PBEsol gives the (010) surface of fergusonite YNbO4 (C2/c) (10.9 Å film) an electron affinity of 3.69 eV.
PBEsol predicts that a (110) slab of beta-cristobalite SiO2 (I-42d) (thickness t = 5.3 Å) has an electron affinity of 3.30 eV. As measured, SiO2 (phase not stated) has an electron affinity of 0.9 eV.
HSE06 predicts that a (11-20) slab of SnPbSe2 (R-3m) (thickness t = 8.7 Å) has an electron affinity of 3.42 eV.
PBEsol gives a (10-10) slab of 4H-SiC (10.7-Å-thick slab passivated with hydrogen) an electron affinity of 2.52 eV.
PBE predicts that the (100) surface of GeSc2Te4 (I-4m2) (14.6 Å film) has an electron affinity of 4.25 eV.
PBE predicts that the (100) surface of Si3CGe2 (I-4m2) (5.5 Å film, hydrogen-capped) has an electron affinity of 3.52 eV.
HSE06 predicts that a (110)-oriented film of PdScSb (thickness: approx. 9 Å, indexing: ordered cell) has an electron affinity of 3.51 eV.
LDA gives the (10-10) surface of NaLi2H3 (P-3m1) (5.3 Å film) an electron affinity of 2.06 eV.
r2SCAN gives a (100) slab of Ga3PSb2 (Imm2) (thickness t = 8.3 Å) an electron affinity of 3.93 eV.
rSCAN gives a (10-10) slab of wurtzite CdSe (thickness t = 14.9 Å) an electron affinity of 4.54 eV. When CdSe (hexagonal, P63mc) is measured, the electron affinity is 4.95 eV.
PW91 gives a (11-20) slab of ordered GaP0.2As0.4Sb0.4 (R3m) (thickness t = 8.2 Å) an electron affinity of 4.04 eV.
PBE predicts that a (10-10) slab of WTeO6 (R-3) (thickness t = 7.3 Å) has an electron affinity of 6.81 eV.
vdW-DF-cx predicts that an isolated sheet of α-GeS (2L) has an electron affinity of 3.53 eV. In experiments on GeS (Pnma), the electron affinity is 4.11 eV (photoemission ionisation energy minus band gap).
PBE predicts that the (010) surface of SnSi2Ge3 (Cm) (4.0 Å film, hydrogen-capped) has an electron affinity of 2.67 eV.
r2SCAN gives the neutral v_Te defect (site 1 of 6) in a sheet of Bi3SbTe6 (20 atoms per supercell) an electron affinity of 4.41 eV.
PBEsol gives a (11-20) slab of ordered In0.4Ga0.4Al0.2As (R3m) (thickness t = 8.3 Å) an electron affinity of 4.03 eV.
PBEsol predicts that an isolated sheet of MgBr2 has an electron affinity of 3.19 eV.
PBE+D3(BJ) gives the (010) surface of GaAl2P3 (Cc) (11.7 Å film) an electron affinity of 4.40 eV.
PBE+D3 gives a (11-20) slab of wurtzite ZnS (P63mc) (thickness t = 5.7 Å) an electron affinity of 3.35 eV. Experiment gives ZnS (phase not stated) an electron affinity of 3.9 eV (300 K).
r²SCAN+rVV10 predicts that an isolated sheet of BiSbSeTe2 (R3m) (3L) (remark: doubtful) has an electron affinity of 4.07 eV.
r²SCAN+D3(BJ)-ATM gives an isolated sheet of WSe2 an electron affinity of 3.63 eV.
revTPSS predicts that a (001) slab of rock salt PbS (thickness t = 6.0 Å) has an electron affinity of 2.67 eV. When PbS (Fm-3m) is measured, the electron affinity is 4.6 eV (300 K).
PBE+rVV10L gives a (001) slab of ST12 Ge (8.9-Å-thick slab passivated with hydrogen) an electron affinity of 3.84 eV.
PBE+D3 predicts that a (100) slab of PbCsBr3 (I4/mcm) (thickness t = 8.1 Å) has an electron affinity of 3.32 eV.
LDA gives a (11-20) slab of ordered MgS0.25Se0.75 (P-6m2) (thickness t = 11.1 Å) an electron affinity of 3.51 eV.
PW91 gives the (10-10) surface of wurtzite ZnO (P63mc) (8.4 Å film) an electron affinity of 4.77 eV. In experiments on it, the electron affinity is 4.6 eV ((10-10) face).
PBEsol predicts that the (11-20) surface of Cd2SeTe (P3m1) (8.9 Å film) has an electron affinity of 4.05 eV.
LDA predicts that an isolated sheet of ordered Ge0.5Si0.5P (Cm) (1-layer-thick film) has an electron affinity of 4.23 eV.
LDA predicts that the (100) surface of Na4ZrCO6 (C2) (9.3 Å film) has an electron affinity of 1.76 eV.
PBEsol predicts that a (110) slab of AlN (F-43m) (thickness t = 6.2 Å) has an electron affinity of 3.33 eV. Experiment gives AlN (P63mc) an electron affinity of 1.9 eV.
PBE gives a (010) slab of marcasite FeS2 (Pnnm) (thickness t = 8.1 Å) (remark: doubtful) an electron affinity of 4.80 eV.
WC predicts that a (001) slab of SnBa2O4 (I4/mmm) (thickness t = 20.2 Å) has an electron affinity of 1.05 eV.